rhombohedral BaMgAg$_2$Au$_4$ (space group No. 166) | DFT-r2SCAN | volume per atom 22.1 A^3/atom
tetragonal Rb$_2$MnHCl$_6$ (space group No. 139) | r²SCAN+U+rVV10 | volume per atom 24.5 A^3/atom
C12H22F3OP (space group Cc) | r²SCAN+rVV10 | volume per atom 8.6 A^3/atom
full-Heusler Sr$_2$AuBi | r²SCAN+rVV10 | volume per atom 30.9 A^3/atom
triclinic C$_{10}$H$_{15}$ClN$_4$OSZn (space group No. 2) | r²SCAN+rVV10 | volume per atom 9.7 A^3/atom
rhombohedral RbTlPb$_2$I$_6$ (space group No. 146) | r²SCAN+rVV10 | volume per atom 46.1 A^3/atom
SrCrF5 (space group C2/c) | r²SCAN+U | volume per atom 15.7 A^3/atom
hexagonal Hf$_4$InC$_2$S (space group No. 187) | DFT-r2SCAN | volume per atom 16.2 A^3/atom
tetragonal Y$_2$MgPt$_4$Ga$_3$ (space group No. 115) | DFT-r2SCAN | volume per atom 18.5 A^3/atom
triclinic CaSc$_2$MoO$_6$ (space group No. 1) | r²SCAN+U | volume per atom 12.3 A^3/atom
Ba2Au3ZnBi4 (space group P-4m2) | r²SCAN+rVV10 | volume per atom 28.5 A^3/atom
orthorhombic RbClO$_2$ (space group No. 63) | DFT-r2SCAN | volume per atom 20.0 A^3/atom
Ca2SiO3(OH)2 (space group Pbca) | DFT-r2SCAN | volume per atom 11.5 A^3/atom; vs lab value: volume = 11.61 Å³/atom (diffraction)
USeI (space group Pmmn) | r²SCAN+rVV10 | volume per atom 37.9 A^3/atom
monoclinic BaOs$_2$O$_8$ (space group No. 12) | r²SCAN+rVV10 | volume per atom 15.5 A^3/atom
triclinic C$_{17}$H$_{14}$BrMnN$_2$O$_4$S (space group No. 2) | r²SCAN+rVV10 | volume per atom 10.9 A^3/atom
monoclinic BaSr$_2$Y$_2$Cu$_2$PtO$_{10}$ (space group No. 8) | r²SCAN+U | volume per atom 13.8 A^3/atom
orthorhombic Mn$_5$Fe (space group No. 65) | DFT-r2SCAN | volume per atom 13.5 A^3/atom
monoclinic N$_2$H$_3$I$_3$ (space group No. 11) | r²SCAN+rVV10 | volume per atom 20.3 A^3/atom
rhombohedral Nb$_2$V$_3$Si (space group No. 166) | DFT-r2SCAN | volume per atom 14.7 A^3/atom
FeNiB (space group Ima2) | DFT-r2SCAN | volume per atom 8.9 A^3/atom
tetragonal Y$_2$OS (space group No. 129) | DFT-r2SCAN | volume per atom 20.6 A^3/atom
hexagonal AgBi (space group No. 194) | r²SCAN+rVV10 | volume per atom 25.1 A^3/atom
monoclinic C$_{14}$H$_4$N$_4$O$_2$S$_2$ (space group No. 14) | r²SCAN+rVV10 | volume per atom 11.0 A^3/atom